DFT results

## monoclinic S₂Se₂SnTi (space group C2/m, No. 12), (100) in-plane biaxial strain of +1.6%
rVV10 results
volume: 23.7 Å³ per atom

## trigonal BGa₅P₄Sb₂ (space group P3m1, No. 156)
r2SCAN meta-GGA results
volume: 21.4 Å³ per atom

## CuAgGa4As2Te4 (space group C222), at 2 GPa
r2SCAN meta-GGA results
volume: 25.9 Å³ per atom

## trigonal manganese antimonate (space group P3̄1m, No. 162)
GGA-PBEsol results
volume: 12.1 Å³ per atom
experiment: volume = 12.16 Å³/atom (298 K, diffraction)

## silver, (111) in-plane biaxial strain of -1.5%
GGA-PBEsol results
remark: doubtful: the k-mesh, or the interpolation on it, may be too coarse
volume: 16.3 Å³ per atom
experiment: unstrained Ag (Fm-3m): volume = 17.05 Å³/atom (293 K, diffraction)

## tetragonal MgNa₂Se₄Sn (space group I4̄, No. 82)
HSE06 hybrid DFT results
volume: 30.0 Å³ per atom

## orthorhombic titanium monoselenide (space group Pnma, No. 62), +1.6% uniaxial strain parallel to [001]
GGA-PBEsol results
volume: 16.9 Å³ per atom
experiment: unstrained TiSe (Pnma): volume = 17.56 Å³/atom (diffraction)

## Yb2PdPtSb2 (space group P-4m2)
r2SCAN meta-GGA results
volume: 23.7 Å³ per atom

## orthorhombic B₆Mn₂Sc (space group Immm, No. 71), FM
r2SCAN meta-GGA results
volume: 8.7 Å³ per atom

## orthorhombic Al₂Ge₂Sr₃ (space group Immm, No. 71), (100) in-plane biaxial strain of -2.25%
r2SCAN meta-GGA results
volume: 27.3 Å³ per atom

## Sn2Ge3Si3 (space group Amm2)
SevenNet-l3i5 (machine-learned potential) results
volume: 25.1 Å³ per atom

## tetragonal Mg₄SrY₃ (space group P4/mmm, No. 123)
vdW-DF-cx results
volume: 28.5 Å³ per atom

## InAlS3 (space group R3c)
MACE-MPA-0 (machine-learned potential) results
volume: 19.8 Å³ per atom

## L12 TiAl3 (space group Pm-3m), -3% uniaxial strain along [110]
PET-MAD-S 1.6 (machine-learned potential) results
volume: 15.2 Å³ per atom

## monoclinic AgCuP₂Rb₄ (space group Cm, No. 8)
PET-OMat-S (machine-learned potential) results
volume: 31.5 Å³ per atom

## rhombohedral B₂LuO₆Sc (space group R3̄, No. 148)
PET-OMat-S (machine-learned potential) results
volume: 10.8 Å³ per atom

## tetragonal GaGe₂Ni₉ (space group I4/mmm, No. 139), ordered, space group I4/mmm, 67% unlike pairs
SevenNet-l3i5 (machine-learned potential) results
volume: 11.4 Å³ per atom

## tetragonal Co₂Fe₄MnPd (space group I4/mmm, No. 139)
MACE-MPA-0 (machine-learned potential) results
volume: 12.3 Å³ per atom

## tetragonal CoGa₅Lu (space group P4/mmm, No. 123)
GGA-PBEsol results
volume: 16.1 Å³ per atom

## TiGeO4 (space group I41/amd)
GGA-PBEsol results
volume: 10.5 Å³ per atom

## tetragonal Co₂KS₂ (space group I4/mmm, No. 139)
PET-OMat-S (machine-learned potential) results
remark: doubtful: it relaxed to a cell whose proportions differ from the given one's by over 8%
volume: 17.9 Å³ per atom

## trigonal Hf₄Se₈Te₂Ti (space group P3m1, No. 156)
rev-vdW-DF2 results
volume: 25.2 Å³ per atom

## triclinic S₂SeTe₃Zn₆ (space group P1, No. 1), at p = 4 GPa
GGA-PBEsol results
volume: 22.5 Å³ per atom

## tetragonal HgMg₂Se₅Zn₂ (space group I4̄m2, No. 119)
r2SCAN meta-GGA results
volume: 25.4 Å³ per atom

## COS (space group R3m), at 6 GPa
rVV10 results
volume: 15.2 Å³ per atom

## cubic SnTi₃ (space group Pm3̄m, No. 221), (110) in-plane biaxial strain of +1.2%
r2SCAN+SOC results
volume: 18.2 Å³ per atom

## cubic O₆SnSr₂Zr (space group Fm3̄m, No. 225)
rigid-ion Morse (force field) results
volume: 13.9 Å³ per atom

## foordite Nb₂O₆Sn
GGA-PBEsol results
volume: 12.8 Å³ per atom
experiment: volume = 12.87 Å³/atom (diffraction)

## MnFe3PdNi5 (space group Pmm2)
BEEF-vdW results
volume: 12.1 Å³ per atom

## V3GeSi5 (space group I4mm)
SevenNet-l3i5 (machine-learned potential) results
volume: 13.2 Å³ per atom

## orthorhombic As₂B₅In₃N₆ (space group Pmm2, No. 25)
r2SCAN+D3(BJ) results
remark: doubtful: it relaxed to a cell whose proportions differ from the given one's by over 8%
volume: 15.5 Å³ per atom

## W2TiS5Te (space group Cm), -1% biaxial strain in the (001) plane
r2SCAN+D3(BJ) results
volume: 19.6 Å³ per atom